monoclinic ZnHf$_2$N (space group C2/m)
functional: r²SCAN
lattice constant a: 5.567 Å
b: 3.215 Å
c-axis lattice parameter: 7.120 Å
ρ$_{calc}$: 11.78 g/cm^3
avg. NN distance r$_{NN}$: 2.395 Å
avg. distance from Hf to its 3 NNs: 2.239 Å

cubic AgLaMg$_2$ (space group F$\bar{4}$3m)
functional: r²SCAN
volume per atom: 24.5 Å³/atom

hexagonal Ni$_2$Ge (space group P6$_3$/mmc), under biaxial strain of -1% in the (0001) plane
functional: PET-OMat-S (machine-learned potential)
remark: without LO-TO splitting
maximum zone-center phonon frequency (no LO-TO splitting): 308 1/cm

rhombohedral Cs$_3$PS$_3$ (space group R3m), uniaxial strain ε = +0.75% along [1$\bar{1}$00]
functional: MACE-MPA-0 (machine-learned potential)
energy relative to the unstrained structure: 0.053 meV atom⁻¹
stress along the uniaxial loading direction (positive for tension): 0.066 GPa

trigonal ordered Cd$_{0.125}$Mg$_{0.875}$S$_{0.625}$Se$_{0.375}$ (space group P3m1)
functional: r²SCAN
reciprocal of the direction-averaged inverse hole effective mass: 0.792 m_0

tetragonal ordered Sc$_{0.5}$Ga$_{0.5}$N (space group P4/nmm)
functional: HSE06
ΔH$_f$: -1.06 eV atom⁻¹

In6N2P3As (space group P3m1)
functional: PET-MAD-S 1.6 (machine-learned potential)
lowest optical phonon frequency at Γ (imaginary shown as negative): 31.25 1/cm

tetragonal ScNi$_2$Ge$_2$ (space group I4/mmm)
functional: HSE06
density of electronic states g(E) within roughly 0.2 eV on either side of the Fermi level: 0.435 states/eV per atom

orthorhombic Ta$_2$NbHfGe$_2$ (space group Cmcm), external pressure of 5 GPa
functional: r²SCAN
remark: without LO-TO splitting
maximum zone-center phonon frequency (no LO-TO splitting): 280 1/cm

Mg2GeSn (space group I4/mmm)
functional: PBEsol
remark: doubtful
intraband plasma energy for polarisation parallel to the c axis: 7.580 eV

CuAuSn (space group I4mm)
functional: HSE06
remark: without LO-TO splitting
maximum zone-center phonon frequency (no LO-TO splitting): 183 1/cm

cubic YOF (space group F$\bar{4}$3m)
functional: OFR2
volume per atom: 12.8 Å³/atom
lab value: YOF (R-3m): volume 13.10 Å³/atom (diffraction)

tetragonal CSi$_{11}$ (space group P$\bar{4}$m2)
functional: PBEsol
lowest optical phonon frequency at Γ (imaginary shown as negative): 90.56 1/cm
directionally averaged lattice thermal conductivity κ$_L$ at 300 K: 30.31 W/m·K
κ$_L$ (⊥ c, 300 K): 32.26 W/m·K
c-axis κ$_{lat}$ at 300 K: 26.40 W/m·K
isotopically pure lattice thermal conductivity κ$_{pure}$ at 300 K, averaged over x, y and z: 31.02 W/m·K

TiNbRh4Al2 (space group Pmm2)
functional: r²SCAN
room-temperature resistivity: 101.0 uOhm cm

ZrTi3 (space group Cmcm)
functional: r2SCAN+SOC
volume per atom: 18.9 Å³/atom

cubic VAlSr$_2$O$_6$ (space group Fm$\bar{3}$m)
functional: PBEsol
lowest optical phonon frequency at Γ (imaginary shown as negative): 110.0 1/cm
orientationally averaged electronic relative permittivity ε$_r$,∞: 6.312
directionally averaged long-wavelength refractive index: 2.512
optical birefringence (extraordinary minus ordinary): 0.000